Computed values

ordered Sn0.6Ge0.4S2 in P-3m1, -0.8% equibiaxial strain in (0001)
functional: r2SCAN+rVV10
unit-cell edge length a: 3.536 angstrom
unit cell dimension c: 29.85 angstrom
density ρ: 4.223 g cm⁻³
mean distance to the closest neighbouring atom: 2.502 angstrom
shortest S–neighbor distance in the first coordination shell: 2.447 angstrom
longest center-to-vertex distance in the S coordination polyhedron: 2.538 angstrom

Mo1 Ru6 Ti1 in P4/mmm
functional: DFT (PBEsol)
unit-cell edge length a: 3.808 angstrom
unit cell dimension c: 7.620 angstrom
density ρ: 11.27 g cm⁻³
mean distance to the closest neighbouring atom: 2.682 angstrom

fluorine in Fmmm, 2 GPa
functional: r2SCAN+D3(BJ)
remark: doubtful
unit-cell edge length a: 2.945 angstrom
unit-cell parameter b: 4.903 angstrom
unit cell dimension c: 6.847 angstrom
mean distance to the closest neighbouring atom: 1.399 angstrom

Cu2 Ni1 in P-62m
functional: DFT (r2SCAN)
unit-cell edge length a: 6.875 angstrom
unit cell dimension c: 2.452 angstrom
density ρ: 9.219 g cm⁻³
mean distance to the closest neighbouring atom: 2.416 angstrom

S1 Se1 Zr1 in P21/m, +0.75% equibiaxial strain in (100)
functional: HSE06+D3
unit-cell edge length a: 6.182 angstrom
unit-cell parameter b: 3.749 angstrom
unit cell dimension c: 6.480 angstrom
density ρ: 4.474 g cm⁻³
mean distance to the closest neighbouring atom: 2.597 angstrom
shortest Se–neighbor distance in the first coordination shell: 2.684 angstrom

B2S3 in Cmc21, -0.5% uniaxial strain along [100]
functional: DFT (r2SCAN)
unit-cell edge length a: 9.535 angstrom
unit-cell parameter b: 5.676 angstrom
unit cell dimension c: 5.290 angstrom
density ρ: 2.733 g cm⁻³
mean distance to the closest neighbouring atom: 1.896 angstrom
shortest B–neighbor distance in the first coordination shell: 1.866 angstrom
experiment: unstrained B2S3 (phase not stated): density = 1.93 g/cm³

ordered W0.75Mo0.25S0.5Se1.5 in P3m1, -0.75% equibiaxial strain in (0001)
functional: r2SCAN+D3(BJ)
unit-cell edge length a: 3.238 angstrom
unit cell dimension c: 25.89 angstrom
density ρ: 8.371 g cm⁻³
mean distance to the closest neighbouring atom: 2.492 angstrom
shortest Se–neighbor distance in the first coordination shell: 2.512 angstrom
longest center-to-vertex distance in the Se coordination polyhedron: 2.517 angstrom

ZrTiSe4 in P2/m, -3% uniaxial strain along [010]
functional: rVV10
unit-cell edge length a: 6.153 angstrom
unit-cell parameter b: 3.596 angstrom
unit cell dimension c: 6.464 angstrom
density ρ: 5.282 g cm⁻³
mean distance to the closest neighbouring atom: 2.618 angstrom
shortest Se–neighbor distance in the first coordination shell: 2.592 angstrom

Hg1 Sn1 Yb1 in P63mc, +1% equibiaxial strain in (0001)
functional: DFT (r2SCAN)
unit-cell edge length a: 4.872 angstrom
unit cell dimension c: 7.602 angstrom
density ρ: 10.46 g cm⁻³
mean distance to the closest neighbouring atom: 2.986 angstrom
shortest Sn–neighbor distance in the first coordination shell: 2.910 angstrom
longest center-to-vertex distance in the Sn coordination polyhedron: 3.532 angstrom

Ta4Nb3V in P4/mmm
functional: DFT (r2SCAN)
unit-cell edge length a: 3.267 angstrom
unit cell dimension c: 13.09 angstrom
density ρ: 12.52 g cm⁻³
mean distance to the closest neighbouring atom: 2.819 angstrom

vanadium aluminum carbide MAX phase in P63/mmc, +4.5% [1-100] uniaxial strain
functional: DFT (r2SCAN)
unit-cell edge length a: 2.980 angstrom
unit cell dimension c: 12.96 angstrom
density ρ: 4.820 g cm⁻³
mean distance to the closest neighbouring atom: 2.190 angstrom
shortest C–neighbor distance in the first coordination shell: 2.009 angstrom
longest center-to-vertex distance in the C coordination polyhedron: 2.055 angstrom
experiment: unstrained V2AlC (MAX phase, P63/mmc): density = 4.87 g/cm³ (single crystal, theoretical density from lattice constants); unstrained V2AlC (P63/mmc): a = 2.916, c = 13.13 Å

hafnium tungstate in C2/m
functional: rVV10
remark: doubtful
unit-cell edge length a: 10.35 angstrom
unit-cell parameter b: 5.925 angstrom
unit cell dimension c: 5.753 angstrom

ordered Mg0.5Cd0.5O in R3m, 4 GPa
functional: DFT (r2SCAN)
unit-cell edge length a: 3.324 angstrom
unit cell dimension c: 16.91 angstrom
density ρ: 5.194 g cm⁻³
mean distance to the closest neighbouring atom: 2.000 angstrom

MgAl2O4 in Cmcm
functional: DFT (r2SCAN)
unit-cell edge length a: 2.775 angstrom
unit-cell parameter b: 9.170 angstrom
unit cell dimension c: 9.372 angstrom
density ρ: 3.962 g cm⁻³
mean distance to the closest neighbouring atom: 1.899 angstrom
experiment: a = 2.79, b = 9.213, c = 9.397 Å (single crystal, single-crystal X-ray diffraction, on the paper's own axes); MgAl2O4 (spinel, Fd-3m): density = 3.58 g/cm³ (transparent ceramic)

C2 P1 Zr3 in P63/mmc
functional: DFT (r2SCAN)
unit-cell edge length a: 3.425 angstrom
unit cell dimension c: 17.58 angstrom
density ρ: 6.112 g cm⁻³
mean distance to the closest neighbouring atom: 2.396 angstrom

ordered Mg0.75Zn0.25O in C2/m, 1.5 GPa
functional: DFT (r2SCAN)
unit-cell edge length a: 9.856 angstrom
unit-cell parameter b: 2.975 angstrom
unit cell dimension c: 5.148 angstrom
density ρ: 4.521 g cm⁻³
mean distance to the closest neighbouring atom: 2.093 angstrom
shortest Mg–neighbor distance in the first coordination shell: 2.085 angstrom

CdZnSn2As4 in I-4, at 1.5 GPa
functional: DFT (r2SCAN)
unit-cell edge length a: 5.945 angstrom
unit cell dimension c: 11.84 angstrom
density ρ: 5.675 g cm⁻³
mean distance to the closest neighbouring atom: 2.515 angstrom
shortest Sn–neighbor distance in the first coordination shell: 2.601 angstrom
longest center-to-vertex distance in the Sn coordination polyhedron: 2.615 angstrom

Ag2 B1 Ga1 S1 Se3 in P1, +1% equibiaxial strain in (001)
functional: DFT (r2SCAN)
unit-cell edge length a: 5.787 angstrom
unit-cell parameter b: 5.967 angstrom
unit cell dimension c: 6.409 angstrom
density ρ: 5.559 g cm⁻³
mean distance to the closest neighbouring atom: 2.191 angstrom
shortest Ag–neighbor distance in the first coordination shell: 2.493 angstrom

Br5 Cl1 Cs2 Ru1 in I4mm
functional: DFT (PBEsol)
unit-cell edge length a: 7.372 angstrom
unit cell dimension c: 10.57 angstrom
density ρ: 4.634 g cm⁻³
mean distance to the closest neighbouring atom: 2.713 angstrom

scandium(III) sulfide in Fddd
functional: DFT (r2SCAN)
unit-cell edge length a: 7.414 angstrom
unit-cell parameter b: 10.42 angstrom
unit cell dimension c: 22.11 angstrom
density ρ: 2.895 g cm⁻³
mean distance to the closest neighbouring atom: 2.561 angstrom
experiment: density = 2.897 g/cm³ (pycnometry)

Sn2GeSi in P-4m2, at 4 GPa
functional: DFT (r2SCAN)
unit-cell edge length a: 4.213 angstrom
unit cell dimension c: 5.935 angstrom
density ρ: 5.329 g cm⁻³
mean distance to the closest neighbouring atom: 2.569 angstrom
shortest Ge–neighbor distance in the first coordination shell: 2.592 angstrom
longest center-to-vertex distance in the Ge coordination polyhedron: 2.592 angstrom

Sr2PtZnN in P4/mmm
functional: DFT (r2SCAN)
unit-cell edge length a: 5.415 angstrom
unit cell dimension c: 3.850 angstrom
density ρ: 6.614 g cm⁻³
mean distance to the closest neighbouring atom: 2.518 angstrom
mean separation ⟨d⟩ between platinum and its 2 closest neighbors: 1.925 angstrom

ruthenium dinitride in Pnnm
functional: DFT (r2SCAN)
unit-cell edge length a: 4.065 angstrom
unit-cell parameter b: 4.888 angstrom
unit cell dimension c: 2.711 angstrom
density ρ: 7.959 g cm⁻³
mean distance to the closest neighbouring atom: 1.574 angstrom
experiment: a = 4.073, b = 4.888, c = 2.707 Å (on the paper's own axes)

Hf2S in P63/mmc, +1.5% biaxial strain in the (0001) plane
functional: DFT (r2SCAN)
unit-cell edge length a: 3.433 angstrom
unit cell dimension c: 11.63 angstrom
density ρ: 10.89 g cm⁻³
mean distance to the closest neighbouring atom: 2.636 angstrom
shortest S–neighbor distance in the first coordination shell: 2.636 angstrom
longest center-to-vertex distance in the S coordination polyhedron: 2.636 angstrom
experiment: unstrained Hf2S (P63/mmc): density = 11 g/cm³ (x-ray); unstrained Hf2S (hexagonal, P63/mmc): a = 3.374, c = 11.788 Å

mercury sulfide in C2
functional: rVV10
unit-cell edge length a: 7.339 angstrom
unit-cell parameter b: 4.236 angstrom
unit cell dimension c: 9.676 angstrom
density ρ: 7.706 g cm⁻³
mean distance to the closest neighbouring atom: 2.432 angstrom
mean separation ⟨d⟩ between mercury and its 2 closest neighbors: 2.432 angstrom
experiment: HgS (alpha, P3121): density = 8.1 g/cm³ (298 K)

K1 Li1 S2 Sn1 in C2/m
functional: DFT (r2SCAN)
unit-cell edge length a: 15.45 angstrom
unit-cell parameter b: 3.992 angstrom
unit cell dimension c: 8.820 angstrom
density ρ: 2.839 g cm⁻³
mean distance to the closest neighbouring atom: 2.566 angstrom
∠(a, c) of the conventional cell: 100.1 deg

C2 Hf1 Ta2 in Immm
functional: DFT (r2SCAN)
unit-cell edge length a: 3.214 angstrom
unit-cell parameter b: 4.337 angstrom
unit cell dimension c: 9.819 angstrom
density ρ: 13.70 g cm⁻³
mean distance to the closest neighbouring atom: 2.199 angstrom

ordered Sc0.2In0.4Ga0.4N in Imm2
functional: DFT (r2SCAN)
unit-cell edge length a: 3.366 angstrom
unit-cell parameter b: 3.372 angstrom
unit cell dimension c: 23.94 angstrom
density ρ: 5.918 g cm⁻³
mean distance to the closest neighbouring atom: 2.035 angstrom

HfTe2 in P63mc
functional: r2SCAN+rVV10
unit-cell edge length a: 3.971 angstrom
unit cell dimension c: 13.76 angstrom
density ρ: 7.664 g cm⁻³
mean distance to the closest neighbouring atom: 2.882 angstrom
shortest Hf–neighbor distance in the first coordination shell: 2.880 angstrom
longest center-to-vertex distance in the Hf coordination polyhedron: 2.886 angstrom

Bi1 F12 Mg1 Sb1 in P1, -1.5% equibiaxial strain in (001)
functional: r2SCAN+D3(BJ)
unit-cell edge length a: 4.927 angstrom
unit-cell parameter b: 5.324 angstrom
unit cell dimension c: 8.724 angstrom
density ρ: 4.964 g cm⁻³
mean distance to the closest neighbouring atom: 1.933 angstrom
shortest F–neighbor distance in the first coordination shell: 1.851 angstrom

orthorhombic cesium lead bromide, -0.8% [001] uniaxial strain
functional: DFT (r2SCAN)
unit-cell edge length a: 9.886 angstrom
unit-cell parameter b: 4.618 angstrom
unit cell dimension c: 16.81 angstrom
density ρ: 5.020 g cm⁻³
mean distance to the closest neighbouring atom: 3.115 angstrom
shortest Br–neighbor distance in the first coordination shell: 2.862 angstrom
experiment: CsPbBr3 (orthorhombic perovskite, Pnma): a = 8.206, b = 8.258, c = 11.757 Å (300 K, Pbnm setting, powder XRD, on the paper's own axes); unstrained CsPbBr3 (orthorhombic, Pnma): density = 4.87 g/cm³ (300 K)

ordered In0.5Al0.5Sb in R3m, +0.8% [11-20] uniaxial strain
functional: hybrid DFT (HSE06)
unit-cell edge length a: 4.493 angstrom
unit cell dimension c: 44.04 angstrom
density ρ: 4.960 g cm⁻³
mean distance to the closest neighbouring atom: 2.723 angstrom
shortest Sb–neighbor distance in the first coordination shell: 2.665 angstrom
longest center-to-vertex distance in the Sb coordination polyhedron: 2.834 angstrom